First-principles data

Compound & Symmetry & System & experiment & Functional & Remark & Result \\
\hline
trigonal CuScTe$_{2}$ & P3m1 & - & - & GGA-PBEsol & doubtful: the gap is so narrow that the bands may be inverted & orientationally averaged effective hole mass (harmonic average) 0.205 mₑ \\
MgBe2P2 & P-3m1 & -2.4% uniaxial strain along [11-20], other dimensions held & - & GGA-PBEsol & - & calculated lowest direct band-gap energy E$_{dir}$ 2.439 eV \\
monoclinic WTaTiSi$_{6}$ & P2 & +3% axial strain along [001] at fixed cross-section & - & PET-OMat-S (machine-learned potential) & - & E(ε) − E(0) 13.06 meV atom⁻¹; axial stress under uniaxial loading (tensile positive) 9.441 GPa \\
trigonal BeZnSeTe & P3m1 & - & - & r2SCAN meta-GGA & - & calculated bandgap energy 1.84 eV \\
alpha-FeBiO$_{3}$ & - & pressure: 7.5 GPa & FeBiO3 (rhombohedrally distorted perovskite, R3c) at ambient pressure: ordered moment = 4.11 μB (single crystal, for Fe) & mBJ & - & maximum site-projected spin moment 3.989 μ_B \\
orthorhombic ordered In$_{0.5}$Ga$_{0.5}$P$_{0.75}$Sb$_{0.25}$ & Amm2 & biaxially strained by +2% in the (010) plane & - & MACE-MPA-0 (machine-learned potential) & - & volume per atom 26.4 Å³ per atom \\
Al3GaN4 & P63mc & - & - & DFT-LDA & doubtful: it includes the strain energy of another functional's geometry & E$_{form}$ -1.52 eV atom⁻¹ \\
tetragonal WZrK$_{2}$O$_{6}$ & P4/mmm & - & - & r2SCAN meta-GGA & - & volume per atom 13.3 Å³ per atom \\
monoclinic H$_{2}$CdGeO$_{4}$ & Pm & biaxially strained by -1% in the (001) plane & - & GGA-PBEsol & - & calculated lowest direct band-gap energy E$_{dir}$ 1.500 eV \\
MgHf2O5 & Cmcm & - & - & SevenNet-0+D3(BJ) (machine-learned potential) & - & E$_{form}$ -3.40 eV atom⁻¹ \\
monoclinic Ti$_{2}$ZrGeO$_{8}$ & P2 & uniaxial strain ∥ [010]: +1.5% & - & HSE06 hybrid DFT & - & calculated bandgap energy 4.22 eV \\
tetragonal ordered Ba$_{0.5}$Sr$_{0.5}$HfO$_{3}$ & P4/mmm & - & - & rev-vdW-DF2 & - & calculated bandgap energy 3.68 eV \\